First-principles data

Calculations on Au₂N₃Ti₄ (P3̄m1, no. 164) with r2SCAN yield a density of 9.56 g/cm³, an energy above competing phases of 33 meV/atom, a cohesive energy of 5.86 eV/atom and a states at Fermi level of 0.56 per eV per atom.
With r2SCAN, we obtain for the (111) face of FeNi₆Si (Fm3̄m, no. 225) a surface energy of 2.1 J/m².
With r2SCAN, we obtain for AlAs₄LiSi₂ (I4̄, no. 82) a shear modulus of 39 GPa and a Young's modulus of 97 GPa.
Calculations on CaTe₆Y₂Zr (C2/m, no. 12) with r²SCAN+rVV10 yield a calculated least direct gap of 1.52 eV.
With r2SCAN, we obtain for Ga₃Hg₂La (Cmcm, no. 63) a magnetic moment of 0.0 μB per atom.
Calculations on Ag₄BaGe₂PbS₈ (C2, no. 5) with HSE06 yield a calculated band gap of 1.7 eV.
With r²SCAN+rVV10, we obtain for the (010) surface of Mg3CdSe4 (Pmn21) (atoms: as cut, against: water) a semilocal ionisation energy of 5.56 eV and a semilocal electron affinity of 2.72 eV.
With r²SCAN0, we obtain for Ba26YO26N (I4mm) a formation energy of -2.7 eV per atom.
With r2SCAN, we obtain for Ti2HgO (P-3m1) a density of 9.09 g/cm³, an energy above competing phases of 114 meV/atom, a cohesive energy of 4.54 eV/atom and a states at Fermi level of 0.69 per eV per atom.
Calculations on AlGaHf₂ (Amm2, no. 38) with r2SCAN yield a spin polarisation of the current, negative for the minority spin of 0.00 %, a lowest plasma frequency of any direction of 3.83 eV, a highest plasma frequency of any direction of 6.77 eV, a resistivity times mean free path of 11.7 10⁻¹⁶ Ω m², a resistivity times mean free path, along the best axis of 6.7 10⁻¹⁶ Ω m² and a resistivity times mean free path, along the worst axis of 20.8 10⁻¹⁶ Ω m².
Calculations on AsFe₂O₈V (Amm2, no. 38) with r²SCAN+U yield a largest atomic moment of 3.97 μB, a magnetisation of 0.00 T and a lead of parallel spins over the best other order of -28 meV per magnetic atom.
Calculations on O₇Ta₂Zr (Cm, no. 8) with r2SCAN yield a bulk modulus of 187 GPa.
With r²SCAN+rVV10, we obtain for FeSiTe₃ (R3̄, no. 148) a formation energy of 0.0 eV per atom.
With r2SCAN, we obtain for Cs2TiGeO5 (R3) an electron self-trapping energy of 0.94 eV, a depth of the self-trapped electron's level of 2.18 eV and a self-trapping energy of an electron on a metal or metalloid of 0.94 eV.
With r2SCAN, we obtain for Cd₄S₅Zn (R3m, no. 160) a density of 4.64 g/cm³, an energy above competing phases of 24 meV/atom and a cohesive energy of 2.86 eV/atom.
With r²SCAN+U, we obtain for Ni3TeO6 (Ia-3) a largest atomic moment of 1.69 μB, a magnetisation of 0.00 T and a lead of parallel spins over the best other order of -4 meV per magnetic atom. Experimentally, Ni3TeO6 (R3) has an ordered moment of 1.93 μB (for Ni, 1.5 K, neutron powder diffraction).